First-principles data

La6WO12 [R-3], (0001) surface / the study of adsorption in HSE06 (starting from r2SCAN's structures) / adsorption energy of H by HSE06: 0.33 eV
TiCu3Zn [Cmcm] / r2SCAN / magnetic moment: 0.00 μB/atom
K2NiF4-type Ca2GeO4 [I4/mmm] / r2SCAN / magnetic moment: 0.00 μB/atom
Ag2CdIn2S5(105) slab [I-42d, no. 122] / r2SCAN / surface energy: 0.50 J/m2
LiPd7(110) slab [Fm-3m, no. 225] / r2SCAN / work function: 4.64 eV
Sr4IrO6 [R-3c, no. 167] / r2SCAN / volume: 14.8 Å³/atom [measured: volume = 14.79 Å³/atom (diffraction)]
Sr5Cd3 [I4/mcm, no. 140] / r2SCANh / calculated band gap: 0.00 eV
Y4C5 [Pbam, no. 55] / r2SCAN / elongation of the equilibrium shape: 1.15 / flatness of the equilibrium shape: 1.306 / share of the equilibrium shape on its main form of face: 41 % / mean surface energy of the equilibrium shape: 1.20 J/m² / formation energy of a 5 nm particle: -0.311 eV per atom / sphericity of the equilibrium shape: 0.90
Bi2Pt2O7 [Fd-3m, no. 227] / a search for surface states (r2SCAN) (remark: may differ on a face or cut of like energy) / calculated part of the gap that surface states fill: 1.05 eV
MgRuO4 [I41md], (100) surface / r2SCAN / work function: 6.44 eV
ordered AgInSe1.5S0.5 [C2, no. 5] / G0W0@r2SCAN (with r2SCAN's spin-orbit coupling added) / calculated least direct gap by G0W0 with spin-orbit coupling: 1.17 eV / calculated excess of the least direct gap over the band gap by G0W0 with spin-orbit coupling: 0.00 eV
LuSc3Mn4Si4(10-1) slab [Pm, no. 6] / r2SCAN / surface energy: 1.65 J/m2